1. Li4Cl3Br (Cmmm), Te substituting for Cl (site 2 of 2), 1 in 12: HSE06@PBE calculated largest energy gap near the Fermi level 3.749 eV, calculated HOMO-LUMO gap 1.180 eV, total spin magnetic moment of the cell 1 μB, largest local spin magnetic moment μ_spin 0.320 μB
2. Ni3InBi (P-6m2, no. 187), In-site Ga (GaIn), 1 of 6 replaced: PET-OMat-S (machine-learned potential) substitution energy E_sub 0.0 eV
3. Sr3ZrHf2O9 (Cmmm): PW91 volume per atom 14 Å3/atom
4. (110) CsCl-type rubidium bromide surface, 8.6 Å thick film: hybrid DFT (HSE06) calculated band gap 4.6 eV [experimental value: bulk RbBr (rock salt, Fm-3m): band gap 7.2 eV (mostly low-temperature values)]
5. boron nitride, N-site Se (SeN) in a sheet, 1 of 16 replaced: DFT-PBEsol total spin magnetic moment of the cell 1 μB, largest local spin magnetic moment μ_spin 0.089 μB
6. (001) lutetium nitride surface (Fm-3m, no. 225), 9.4 Å thick film: TPSS E_vac − E_CBM 2.9 eV
7. CdMg2ZnS3Se (Cm, no. 8): DFT-PBEsol directionally averaged hole effective mass (harmonic mean) 0.479 m₀, highest phonon frequency at q = 0 for the cell used in the calculation 341.0 cm^-1, energy of mixing ΔE_mix (reference states: CdZn3S3Se and CdMg3S3Se, both in space group R3m) 5.479 meV/atom
8. MgCdZn4O6 (Cm, no. 8): DFT-PBE separation of the closest pair of atoms 1.982 Å
9. Hf5N5O2 (C2/m, no. 12), neutral Hf-site vacancy (VHf) (next to 5 N and 1 O), 36-atom cell, μ_i = μ_i(pure element): DFT-PBE E_form 5.8 eV
10. Ba2LaCu2TaO8 (P4/mmm, no. 123), neutral O-site vacancy (VO) (next to 2 Ta), 28-atom cell, μ_i = μ_i(pure element): DFT-PBEsol E_form 5.1 eV
11. (010) beta-NaFeO2-type magnesium silicon nitride surface, 6.5 Å thick film: PET-OMat-S (machine-learned potential) surface energy 1.9 J/m²
12. (111) antifluorite rubidium selenide surface (Fm-3m, no. 225), 13.8 Å thick film: DFT-PBE VBM depth below vacuum 3.0 eV
13. cadmium chloride (R-3m, no. 166), two-dimensional (2D) nanosheet, 5 ML: r2SCAN+D4 calculated lowest direct bandgap 4.317 eV [experimental value: bulk CdCl2 (R-3m): band gap 6.4 eV (single crystal, near-normal-incidence reflectance)]
14. silica (C2, no. 5), Si-site Al (AlSi) (site 3 of 4), 25% Al doping: DFT-PBEsol total spin magnetic moment of the cell 1 μB, largest local spin magnetic moment μ_spin 0.289 μB
15. 1T-tantalum diselenide, Ta-site Ti (TiTa), (0001)-oriented, in-plane biaxial strain of -3%, 1 of 9 sites doped: PBE+D3(BJ) a-axis lattice constant 3.337 Å, lattice constant c 6.221 Å, average distance from the impurity site to the 6 nearest atoms 2.531 Å, ΔV_atom/V_atom -0.526 %
16. Au2SiP2 (Cmcm, no. 63): DFT-PBE (remark: doubtful: it includes the strain energy of another functional's geometry) formation energy per atom 0.1 eV per atom